| Formula | Space group | Method | Result | experimental value |
|---|---|---|---|---|
| IrLu$_{2}$Ba$_{3}$O$_{9}$ | P-3m1, No. 164 | r2SCAN shifted to the HSE06 gap | n(0) 2.35; ε$_{inf}$ 5.50; refractive index at 589 nm 3.12; Δn(λ → ∞) 0.051; birefringence Δn at 589 nm 0.577; direct absorption edge (α = 1 μm⁻¹) 1.88 eV | - |
| Pb(SeO3)2 | P21/c | r2SCAN shifted to the HSE06 gap | n(0) 2.00; ε$_{inf}$ 4.00; refractive index at 589 nm 2.10; Δn(λ → ∞) 0.130; birefringence Δn at 589 nm 0.135; Abbe number (ν$_{d}$) 12 | - |
| bismuth iron oxide | R-3, No. 148 | r2SCAN+U shifted to the HSE06 gap | n(0) 2.18; ε$_{inf}$ 4.77; refractive index at 589 nm 2.29; Δn(λ → ∞) 0.132; birefringence Δn at 589 nm 0.153; Abbe number (ν$_{d}$) 14 | BiFeO3 (perovskite, R3c): refractive index 3.22 (at 600 nm, polycrystalline film with some voids, graded-index fit, spectroscopic ellipsometry); BiFeO3 (R3c): size of the birefringence 0.34 (at 550 nm, optically negative, 297 K, retardation measured on an oblique cut) |
| Ni$_{2}$Fe$_{3}$WP$_{6}$O$_{24}$ | R3, No. 146 | r2SCAN+U shifted to the HSE06 gap | n(0) 1.89; ε$_{inf}$ 3.56; refractive index at 589 nm 2.02; Δn(λ → ∞) 0.023; birefringence Δn at 589 nm 0.126; direct absorption edge (α = 1 μm⁻¹) 2.24 eV | - |
| C$_{11}$H$_{16}$Ag$_{4}$I$_{4}$N$_{4}$ | P2/c, No. 13 | r2SCAN+rVV10 shifted to the HSE06 gap | n(0) 1.93; ε$_{inf}$ 3.72; refractive index at 589 nm 1.99; Δn(λ → ∞) 0.102; birefringence Δn at 589 nm 0.124; Abbe number (ν$_{d}$) 21 | - |
| VK$_{2}$FrO$_{4}$ | I-42m, No. 121 | r2SCAN+U shifted to the HSE06 gap | n(0) 1.75; ε$_{inf}$ 3.07; refractive index at 589 nm 1.79; Δn(λ → ∞) 0.011; birefringence Δn at 589 nm 0.012; Abbe number (ν$_{d}$) 32 | - |
| ZrCrAgS$_{4}$ | P2, No. 3 | r2SCAN shifted to the HSE06 gap | n(0) 2.93; ε$_{inf}$ 8.56; refractive index at 589 nm 3.56; Δn(λ → ∞) 0.233; birefringence Δn at 589 nm 0.484; direct absorption edge (α = 1 μm⁻¹) 2.02 eV | - |
| Ti$_{2}$CaO$_{5}$ | Cmcm, No. 63 | r2SCAN shifted to the HSE06 gap | n(0) 1.86; ε$_{inf}$ 3.45; refractive index at 589 nm 1.89; Δn(λ → ∞) 0.177; birefringence Δn at 589 nm 0.183; Abbe number (ν$_{d}$) 34 | - |